Crystal  Symmetry  System  Functional  Remark  Volume [Å³/atom]  experiment
α-oxygen  -  initial structure: C2/c  HSE06+D3(BJ)  -  18.8  -
Ti3TaAl2N2  P-3m1  -  r2SCAN  -  13.2  -
LaNO2Ti  I212121, no. 24  -  PBEsol  -  12.1  -
niobium diphosphide  P6/mmm, no. 191  -  MS-B86bl  -  14.6  -
Ba2PbRu3O9  R-3m  -  SevenNet-l3i5 (machine-learned potential)  -  14.1  -
GaB4AsSb4  R3m  -  r2SCAN  -  19.1  -
Al3IrNb2  P63/mmc, no. 194  -  SevenNet-l3i5 (machine-learned potential)  -  15.7  -
GaAl4P4As  R3m  -  PBEsol  -  20.9  -
PtRu8  I4/mmm, no. 139  -  GFN1-xTB (tight binding)  -  14.5  -
Pb4SSeTe2  I4/mmm, no. 139  -  PBEsol  -  30.4  -
PdTe5  C2/m, no. 12  -  r2SCAN  doubtful: it relaxed to a cell whose proportions differ from the given one's by over 8%  29.9  -
AgCu3Pd2  I4/mmm, no. 139  -  BEEF-vdW  -  14.5  -
GeHfMnRh  F-43m, no. 216  -  BEEF-vdW  -  14.8  -
InSSe  C2/m, no. 12  -  rVV10  -  24.5  -
C8Hf3Si5  P3m1, no. 156  -  PET-OMAD-S (machine-learned potential)  -  12.4  -
Ba3Pd4SrTe4  C2, no. 5  biaxially strained by -0.75% in the (010) plane  PBEsol  -  27.7  -
Al8AsN4P3  Cm, no. 8  [010] axis strained uniaxially by +1.5%  OFR2  -  15.0  -
C4H10O  P1, no. 1  pressure: 3 GPa  rVV10  -  6.4  C4H10O (P1) at ambient pressure: volume 7.99 Å³/atom (110 K, diffraction)
Cu4Ni  I4/mmm, no. 139  -  EAM (force field)  -  11.7  -
HgMgSe4Sn2  Imma, no. 74  Imma site ordering, fraction of unlike pairs = 62%  PBEsol  -  24.1  -
Fe4PtPdNi2  Cmmm  -  MACE-MPA-0 (machine-learned potential)  -  12.8  -
TaPd  P4/nmm  +2% uniaxial strain along [100]  EAM (force field)  -  17.2  -
C6CrSi4Zr  Pmm2, no. 25  [001] axis strained uniaxially by -1%  PBEsol  -  11.2  -
Co3Mn2Si  P63/mmc, no. 194  -  r2SCAN  -  12.1  -
Al2Ga2N3As  P3m1  -3.6% uniaxial strain along [0001]  OFR2  -  13.2  -
B4Co2Fe  Immm, no. 71  -  PBEsol  -  7.4  -
Ba2GaOSr  P4/mmm, no. 123  -  PBEsol  -  29.1  -
Cd7STe6  R3m  -0.5% biaxial strain in the (0001) plane  PET-OMAD-S (machine-learned potential)  -  32.6  -
lead telluride  Pm-3m, no. 221  pressure: 4.5 GPa  r²SCAN+SOC  -  28.9  PbTe (Fm-3m) at ambient pressure: volume 33.60 Å³/atom (diffraction)
C2WZr2  P4/mbm, no. 127  -  vdW-DF3-opt1  -  12.8  -
CoNi2Sn  P4/mmm, no. 123  -  PET-OMat-S (machine-learned potential)  -  12.9  -
AgCuZn4  C2/m  -  PBEsol  -  13.8  -